Simulation summary

h-magnesia by SevenNet-0 (machine-learned potential) (remark: without LO-TO splitting) -> top zone-centre optical mode 504 cm-1 [experiment: MgO (rocksalt, Fm-3m): highest zone-centre phonon 396 cm⁻¹ (single crystal, 300 K, infrared spectroscopic ellipsometry)]